Formula  Space group  System  Theory  Remark  Result  experiment
Ca₂HgGa₂O₆  R-3m  -  GGA-PBEsol  -  cell volume per atom 16 A^3/atom  -
tungsten disilicide  Immm  with the lattice vectors of TiSi₂  GGA-PBE  without LO-TO splitting  maximum zone-center phonon frequency (no LO-TO splitting) 347 cm-1  WSi2 (I4/mmm): highest zone-centre phonon = 450 cm⁻¹ (film, Raman scattering)